Calculated properties

According to PBE, Er10CoGa5 (Fmm2) has a cell parameter a of 10.46 angstrom, a b of 14.07 angstrom and a unit-cell parameter c of 10.63 angstrom.

According to LDA, spinel magnesium orthosilicate (-2.4% uniaxial strain along [110], other dimensions held) has a hole effective mass (harmonic mean over directions) of 1.886 m_e, an E(ε) − E(0) of 6.257 meV per atom and a uniaxial stress (+ tensile, − compressive) of -9.325 GPa.

At the rigid-ion Morse (force field) level, Sr2TiSnO6 (I4/m) (+3% uniaxial strain along [001]) shows a cell volume per atom of 12.9 Å3/atom.

According to PBE, Hf5CN4 (R-3m) (-1.6% biaxial strain in the (0001) plane) has a cell volume per atom of 11.6 Å3/atom.

At the SevenNet-0 (machine-learned potential) level, Zr3Hg (Pm-3n) (remark: without LO-TO splitting) shows a maximum zone-center phonon frequency (no LO-TO splitting) of 147 cm⁻¹.

At the r2SCAN+D4 level, BiSbSe3 (R3m) (R3m order with 50% unlike pairs) (remark: doubtful: it includes the strain energy of another functional's geometry) shows a formation energy of -0.35 eV/atom.

At the PET-MAD-S 1.6 (machine-learned potential) level, Zr4Ta3N7 (C2/m) shows a Voigt–Reuss–Hill shear modulus of 110.1 GPa, a polycrystalline Young's modulus (Hill) of 284.9 GPa, a Poisson's ratio (Hill) of 0.293, a longitudinal sound velocity v_l (polycrystalline) of 6.026 km s⁻¹, a polycrystalline transverse sound velocity of 3.258 km s⁻¹ and a Θ_D (elastic) of 479.6 K.

According to MACE-MPA-0 (machine-learned potential), Ir2Sb (Fm-3m) has a cell volume per atom of 18.3 Å3/atom.

According to PBEsol, MgCdS2 (R-3m) has a lowest zone-center optical phonon frequency (negative if imaginary) of 118.5 cm⁻¹, an orientationally averaged electronic relative permittivity ε_r,∞ of 7.013 and a n_avg (long-wavelength limit, mean over directions) of 2.648.

According to SevenNet-0 (machine-learned potential), Co6Cd2CN (P4/mmm) (remark: without LO-TO splitting) has a maximum zone-center phonon frequency (no LO-TO splitting) of 659 cm⁻¹.

At the PBE+D3(BJ) level, Al2NP (P-6m2) (remark: doubtful) shows a hole effective mass (harmonic mean over directions) of 1.210 m_e.

At the PBEsol level, Ag3CuIn4 (Pmm2) shows an average DOS within approximately ±0.2 eV of the Fermi level of 0.351 states/eV per atom.

According to PBE, lead-tin yellow type I (I4/mmm) has a cell volume per atom of 15.7 Å3/atom.

According to PBEsol, orthorhombic indium monosulfide (-1.5% biaxial strain in the (001) plane) has an E(ε) − E(0) of 3.200 meV per atom and an average in-plane stress (σ_xx + σ_yy)/2 (tensile > 0) of -1.531 GPa.

According to PBE, HZO (P-4m2) (+0.8% uniaxial strain along [110]) has a cell volume per atom of 11.4 Å3/atom.

According to PET-OMat-S (machine-learned potential), Fe2PBr (R-3m) (at 3 GPa) has a cell volume per atom of 14.7 Å3/atom.

According to MACE-MPA-0 (machine-learned potential), barium calcium tantalate (P-3m1) has a cell volume per atom of 15.2 Å3/atom.

At the PET-MAD-S 1.6 (machine-learned potential) level, titanium disilicide (Fm-3m) (remark: without LO-TO splitting) shows a maximum zone-center phonon frequency (no LO-TO splitting) of 294 cm⁻¹.

At the PBE0@PBE level, Sn5S7Se3 (P3m1) shows a calculated lowest direct band-gap energy E_dir of 2.197 eV.

Measurements on BN (hexagonal (h-BN), P63/mmc) find a smallest direct gap of 6.4 eV (film, 300 K, photocurrent spectroscopy). According to HSE06@PBE, boron nitride (Fmm2) (+2.4% biaxial strain in the (010) plane, other dimensions held) has a calculated lowest direct band-gap energy E_dir of 5.759 eV.

According to PET-OMAD-S+D3(BJ) (machine-learned potential), HfSSe (P3m1) (+2% biaxial strain in the (0001) plane) has a cell volume per atom of 21.9 Å3/atom.

At the PBEsol level, BaPbTi2O6 (P4/mmm) (-1.5% biaxial strain in the (001) plane) shows a cell volume per atom of 12.1 Å3/atom.

At the PBE+D3(BJ) level, AgNSe2 (Imm2) shows a calculated energy gap of 0.00 eV.

According to HSE06@PBE, In3AlN4 (Pm) (-2.25% uniaxial strain along [010], other dimensions held) has a calculated energy gap of 1.24 eV.

At the GFN1-xTB (tight binding) level, InGaAlP3 (P3m1) (-1.5% uniaxial strain along [1-100]) (remark: without LO-TO splitting) shows a maximum zone-center phonon frequency (no LO-TO splitting) of 390 cm⁻¹.

Experiment gives unstrained Y5Sb3 (P63/mcm) a = 8.889, c = 6.326 Å (powder X-ray diffraction). According to PBEsol, Y5Sb3 (P6_3/mcm) (+1% uniaxial strain along [1-100]) has a cell parameter a of 8.937 angstrom, a unit-cell parameter c of 6.222 angstrom, a ρ of 6.292 g/cm^3, an avg. NN distance r_NN of 3.050 angstrom, a minimum distance from Y to its nearest neighbors of 3.024 angstrom and a longest center-to-vertex distance in the Y coordination polyhedron of 3.862 angstrom.

At the PBE level, MnCoSn2O6 (R3) (-3.6% biaxial strain in the (0001) plane) shows a net magnetic moment μ of 0.19 μ_B/atom.

According to PBEsol, Ni3PdSi4 (Pm) has a cell parameter a of 5.207 angstrom, a b of 3.393 angstrom, a unit-cell parameter c of 5.671 angstrom, a ρ of 6.543 g/cm^3, an avg. NN distance r_NN of 2.298 angstrom and a lattice angle β of the conventional cell of 90.29 °.

At the PBEsol level, WMoS4 (Pm) (+1.2% biaxial strain in the (001) plane) shows an average DOS within approximately ±0.4 eV of the Fermi level of 0.319 states/eV per atom.

According to revPBE, Cu3HgC (Pm-3m) has an average DOS within approximately ±0.2 eV of the Fermi level of 0.309 states/eV per atom.

Experiment gives unstrained SiC (phase not stated) a hole mass of 1 m_e. According to PBEsol, 15R-silicon carbide (R3m) (+1.5% biaxial strain in the (0001) plane) has a hole effective mass (harmonic mean over directions) of 0.505 m_e.

According to GFN1-xTB (tight binding), Ge9Si5 (R3m) (+0.8% biaxial strain in the (0001) plane) has a cell volume per atom of 23.7 Å3/atom.